Calculated properties

trigonal PbSiCSn (space group P3m1) by vdW-DF-C09 -> density of states within about 0.4 eV of the Fermi energy 0.358 states/eV per atom
cubic Hf2SrBaO6 (space group Fm-3m) by DFT-LDA -> crystallographic density D_x 8.308 g/cm³, ⟨d_NN⟩ 2.207 angstrom, a 8.153 angstrom, mean bond length between the Hf site and its 6 nearest neighbours 2.038 angstrom
trigonal MgSiNSb (space group P3m1) by SevenNet-0+D3(BJ) (machine-learned potential) (remark: doubtful: it relaxed to a cell whose proportions differ from the given one's by over 8%) -> Voigt–Reuss–Hill shear modulus 16.99 GPa, aggregate Young's modulus Y (VRH) 47.12 GPa, C11 87.42 GPa, C12 51.45 GPa, C13 55.74 GPa, C33 136.7 GPa
Ca3ScFeO6 (space group R-3c) by PBE+U -> E_form -3.08 eV/atom
orthorhombic AgYSTe (space group Pmm2) by PET-OMat-S+D3(BJ) (machine-learned potential) (remark: without LO-TO splitting) -> highest Γ-point phonon frequency 318 cm-1
hexagonal B2NAs (space group P-6m2) by rev-vdW-DF2 (remark: doubtful) -> unit-cell edge length c 6.650 angstrom
BN (boron nitride), atomically thin sheet by rSCAN -> E_vac − E_VBM 6.10 eV
cubic CoMnIrSi (space group F-43m) by GGA-PBE -> net magnetic moment μ 1.25 μ_B/atom
half-Heusler TiCoSb (space group F-43m), at 2 GPa by MACE-MPA-0 (machine-learned potential) -> lowest zone-centre optic mode frequency (negative when imaginary) 203.7 cm-1
cubic AlNb6P (space group Pm-3) by PET-OMAD-S (machine-learned potential) -> E_form -0.33 eV/atom
trigonal GaAgCs2Cl6 (space group P-3m1) by PBE+D3(BJ) -> m_e* 0.71 m0
orthorhombic WO3 (tungstia) (space group Cmcm), -2% uniaxial strain parallel to [100] by GGA-PBE (remark: without LO-TO splitting) -> highest Γ-point phonon frequency 966 cm-1
perovskite lanthanum lutetium oxide, +2% uniaxial strain parallel to [001] by GGA-PBEsol -> a 5.940 angstrom, b 8.272 angstrom, unit-cell edge length c 5.899 angstrom, crystallographic density D_x 8.293 g/cm³, ⟨d_NN⟩ 2.237 angstrom, minimum first-shell distance around Lu 2.201 angstrom
VC2 (space group P6/mmm), on the lattice of VB2 by vdW-DF-cx -> net magnetic moment μ 0.00 μ_B/atom
Ag2ZnSiSe4 (space group C2), I-4 order by GGA-PBE -> volume per atom 24.9 Å³ per atom
4H-SiC (space group P63mc), -1% biaxial strain in the (10-10) plane by GFN1-xTB (tight binding) -> volume per atom 11.1 Å³ per atom [observed: unstrained SiC (R3m): volume = 10.36 Å³/atom (diffraction)]